Computed values

formula & space group & system & theory & remark & result & experiment \\
\hline
Sc2CN & P4/mmm & (110) surface, 11.5 Å film & DFT (r2SCAN) & - & electronic DOS in a window of about ±0.2 eV centered on the Fermi energy 0.494 states/eV per atom & - \\
ScInAlGaN4 & P2/m & - & DFT (PBEsol) & - & density ρ 6.243 g/cm3; mean NN distance 2.134 Å; unit-cell edge length a 5.326 Å; lattice parameter b 3.087 Å; unit-cell parameter c 5.365 Å; lattice parameter β (conventional cell) 109.5 ° & - \\
zinc blende ZnS & F-43m & (110) facet, 5.8 Å thick film & PBEsol+D3 & - & electron affinity (EA) 3.52 eV & electron affinity 3.8 eV ((110) face, photoemission ionisation energy minus band gap) \\
WGeSi & I4mm & neutral Si-on-Ge antisite, 27-atom cell, from the pure elements & DFT (PBE) & - & energy of formation -0.65 eV & - \\
AgCd2CCl & Pm & Hg dopant on an Ag site (Hg_{Ag}), sublattice concentration 1/6 & DFT (r2SCAN) & doubtful & substitution energy E_sub 0.46 eV & - \\
Mg6SnAs & Amm2 & neutral Mg vacancy (V_{Mg}) (next to 10 Mg and 2 Sn), 32-atom simulation cell, with respect to the elemental phases & LAK & doubtful: it includes the strain energy of another functional's geometry & energy of formation 0.30 eV & - \\
InAlO3 & P63/mmc & neutral O vacancy (V_{O}) (4-fold site), 30-atom supercell & PBE0 & - & computed widest DOS gap near the Fermi level E_F 2.393 eV; computed occupied-unoccupied gap 2.393 eV & - \\
Sc3Al & P63/mmc & - & DFT (r2SCAN) & - & formation energy -0.30 eV per atom & - \\
InAl4Sb5 & P1 & neutral Sb vacancy (V_{Sb}) (site 3 of 5), 30-atom supercell & DFT (PBEsol) & doubtful: the moment doesn't fit the electron count, so bands are partly filled on this k-mesh & total magnetic moment per cell 0.777 μB; largest local spin magnetic moment μ_spin 0.105 μB & - \\
In2Ga3AlSb2As4 & Cm & - & r2SCAN+rVV10 & doubtful: it includes the strain energy of another functional's geometry & ΔE_mix vs. Cm In2Ga3AlAs6 and Cm In2Ga3AlSb6 15.65 meV per atom & - \\
ZnSiO3 & Ibam & - & DFT (LDA) & doubtful: it includes the strain energy of another functional's geometry & formation energy -2.55 eV per atom & ZnSiO3 (phase not stated): formation enthalpy -306.95 kcal/mol (298 K) \\
Bi3SbTe6 & Cm & - & PBE+D3(BJ) & - & unit-cell edge length a 7.549 Å; lattice parameter b 4.359 Å; unit-cell parameter c 20.29 Å & - \\